Computed values

Within DFT (LDA), trigonal As2 Au2 Ba1 Pb1 (space group P3̄m1) ((112̄0) biaxial strain, ε∥ = +1.6%, ε⊥ = 0) is found to have a calculated E_gap of 0.00 eV.

Within DFT-PBEsol, CsK2Ag3C6 (space group C2/m) is found to have an E_form of 0.44 eV atom⁻¹.

orthorhombic Ir5 Ni1 (space group Cmmm) was studied in DFT-PBEsol, where its density of states within about 0.2 eV of the Fermi energy equals 1.259 states/eV per atom.

Within M06-SX, PbMg5Se6 (space group C2/m) is found to have a calculated smallest valence-to-conduction band gap at the same k-point of 3.494 eV.

Within DFT-HSE06, MgAg2HfSe4 (space group I-4) is found to have an electron effective mass of 0.42 m_e.

CaSnO3 (space group R-3) was studied in DFT-HSE06, where its calculated smallest valence-to-conduction band gap at the same k-point equals 5.029 eV and its median photon energy of the optical transitions equals 10.73 eV.

cubic Pu1 Si3 (space group Pm3̄m) was studied in MACE-MPA-0 (machine-learned potential) (remark: not the ground state), where its E_form equals -0.40 eV atom⁻¹.

Within DFT-r2SCAN, MgV2O5 (space group Cmcm) (at 3 GPa) is found to have an average volume per atom of 12.3 Å3/atom.

Within HSE06+BSE, orthorhombic Ca1 S2 (space group Pna2₁) is found to have an index of refraction n at a wavelength of 589 nm accounting for electron-hole attraction of 2.685.

Within AM05, Sr2ZrTaO6 (space group Fm-3m) is found to have an average volume per atom of 13.6 Å3/atom.

Within DFT-r2SCAN, triclinic Hg4 S4 Se1 Zn1 (space group P1) (remark: doubtful: two programs disagree under PBEsol) is found to have an average volume per atom of 25.3 Å3/atom.

tetragonal Mg2 N4 Si1 Sn1 (space group I4̄) was studied in DFT-HSE06, where its calculated smallest valence-to-conduction band gap at the same k-point equals 3.751 eV.

Within MACE-MPA-0 (machine-learned potential), Ga7NP3As3 (space group R3m) is found to have an E_form of -0.29 eV atom⁻¹.

Within DFT-r2SCAN, monoclinic Hf1 N4 Nb3 (space group C2/m) is found to have an average volume per atom of 11.1 Å3/atom.

MoP2 (space group Cmc21) (at 9 GPa) was studied in DFT (LDA), where its average volume per atom equals 13.7 Å3/atom.

Within PET-OMat-S (machine-learned potential), tetragonal Hf1 Ni1 O6 Sr2 (space group P4/mmm) (biaxially strained by -0.75% in the (110) plane) is found to have an elastic strain energy of 1.182 meV/atom and an average of the two in-plane principal stresses (tension taken as positive) of -1.953 GPa.

Rh2Ni (space group P-3m1) was studied in PET-OMat-S (machine-learned potential), where its lowest zone-center optical phonon frequency (negative if imaginary) equals 107.8 1/cm.

HgMoO4 (space group P2/c) was studied in HSE06+BSE, where its lowest direct exciton binding energy equals 0.383 eV, its photon energy of the first optically allowed exciton resonance equals 2.784 eV, its reflectance at 589 nm equals 20.97 % and its index of refraction at 589 nm equals 2.689.

Within DFT-PBEsol, orthorhombic Ag2 Ge1 S3 (space group Cmc2₁) ([010] axis strained uniaxially by -3.6%) is found to have a calculated smallest valence-to-conduction band gap at the same k-point of 0.503 eV. In experiments on unstrained Ag2 Ge1 S3 (Cmc21), the smallest direct gap is 2.13 eV (powder, UV-vis diffuse reflectance).

Within AM05, rhombohedral Hg2 S1 Te4 Zn3 (space group R3m) (remark: doubtful: it includes the strain energy of another functional's geometry) is found to have an E_form of -0.26 eV atom⁻¹.

orthorhombic Hg3 Mg1 Se4 (space group Fmm2) was studied in TM, where its calculated E_gap equals 0.15 eV.

Ta4Au (space group Fmmm) was studied in optB88-vdW, where its density of states within about 0.2 eV of the Fermi energy equals 0.968 states/eV per atom.

Within r2SCAN+SOC, tetragonal Ag1 Pd2 (space group I4/mmm) is found to have a density of states within about 0.2 eV of the Fermi energy of 0.920 states/eV per atom.

Within AM05, Ga2Sb2Te5Se (space group P1) (remark: doubtful: it includes the strain energy of another functional's geometry) is found to have an E_form of -0.17 eV atom⁻¹.